HSE06 predicts that a (100)-cut slab of ordered Hf0.5Ti0.5C (~10 Å thick ({110} of the parent cubic lattice), outermost Ti replaced by Mo) has a theoretical band gap of 0.00 eV. HSE03 predicts that the (110) surface of InSn3Se4 in P4/mmm (14.8 Å film) has a theoretical band gap of 0.00 eV. PBEsol+DMFT gives Co3Zn in P-6m2 a theoretical band gap of 0.00 eV. PBEsol gives the WIr2Ga (110) surface in P4/mmm (t_film = 8.0 Å) a theoretical band gap of 0.00 eV. HSE06 gives the scheelite-type scandium orthovanadate (001) surface in I4_1/a (t_film = 10.5 Å) a theoretical band gap of 4.13 eV. In experiments on bulk ScVO4 (I41/amd), the optical gap is 3.49 eV (77 K, lowest band of the luminescence excitation spectrum). HSE06 predicts that a (100)-cut slab of Ca2AgIn (~10 Å thick ({110} of the parent cubic lattice), outermost Ca replaced by Ba) has a theoretical band gap of 0.00 eV. v2-sregTM gives the CoNiAs (010) surface in Pnma (t_film = 7.0 Å) a theoretical band gap of 0.00 eV. LDA gives HfO in P-62m a theoretical band gap of 0.00 eV. HSE06 predicts that the HfPd6Zn5 (010) surface in Cmmm (t_film = 18.1 Å) has a theoretical band gap of 0.00 eV. HISS predicts that a (110)-cut slab of ordered Zr0.5Ti0.5Pd (approximately 13 Å thick, indexed in the ordered unit cell, with Pt on the outermost Pd sites) has a theoretical band gap of 0.00 eV. r²SCAN+rVV10 predicts that the (100) surface of La2SnO5 in Pbam (9.8 Å film) has a theoretical band gap of 2.69 eV. HSE06 predicts that the In2SbBi (110) surface in I-42d (t_film = 4.7 Å) has a theoretical band gap of 1.42 eV. HSE06 predicts that a (001)-cut slab of niobium metal (Nb) (ca. 14 Å thick, outermost niobium exchanged for molybdenum) has a theoretical band gap of 0.00 eV. LDA predicts that the ordered AlP0.25As0.75 (11-20) surface in P3m1 (t_film = 7.9 Å) has a theoretical band gap of 1.78 eV. HSE06 predicts that the Ba3Ga2 (110) surface in C2/c (t_film = 6.1 Å) has a theoretical band gap of 0.00 eV. HSE06 predicts that a (100)-cut slab of ScZr2Co (approximately 9 Å thick, indexed in the ordered unit cell, with Fe on the outermost Co sites) has a theoretical band gap of 0.00 eV. HSE06 predicts that the (10-10) surface of Na3Ba3As2Bi in P-62m (7.1 Å film) has a theoretical band gap of 0.52 eV. HISS gives the ZrPd6Au2 (100) surface in C2/m (t_film = 16.8 Å) a theoretical band gap of 0.00 eV. LDA gives a 2D slab of Ta2WS5Se in Cm (layer count 2) a theoretical band gap of 0.00 eV. HSE12 predicts that Ru4CoAl5 in P4/mmm has a theoretical band gap of 0.00 eV. LDA predicts that Nb2AgAuIn2 in Amm2 has a theoretical band gap of 0.00 eV. HSE06 gives a (010) slab of aluminium telluride (Al2Te3) in Cc (t_film = 12.7 Å) a theoretical band gap of 1.77 eV. Experiment gives bulk Al2Te3 (phase not stated) a band gap of 2.5 eV. PBEsol gives the Ta2Se3 (010) surface in P2_1/m (t_film = 6.7 Å) a theoretical band gap of 0.00 eV. revTPSS gives the Cs2HfCl4Br2 (110) surface in C2/m (t_film = 12.7 Å) a theoretical band gap of 3.93 eV. r2SCAN predicts that ZrAu5Ag2 in I4/mmm has a theoretical band gap of 0.00 eV. HSE06 predicts that a (10-10) film of CoSn (about 10 Å thick, with Pb for the outermost Sn) has a theoretical band gap of 0.00 eV. PBEsol predicts that Cu4Zr2Te5S in Cm has a theoretical band gap of 0.00 eV. HSE06 gives the (100) surface of LaPd5Al2 in I4/mmm (8.3 Å film) a theoretical band gap of 0.00 eV. PBEsol predicts that ordered In0.25Al0.75P0.75Sb0.25 in Cm has a theoretical band gap of 0.38 eV. HSEsol gives the (010) surface of In3AlN3P in Cm (7.1 Å film) a theoretical band gap of 0.69 eV. HSE06 gives Sr2AgB2S6 in C2/m a theoretical band gap of 0.00 eV. HSE06 gives a (100)-cut slab of ZrRh2 (~11 Å thick) a theoretical band gap of 0.00 eV.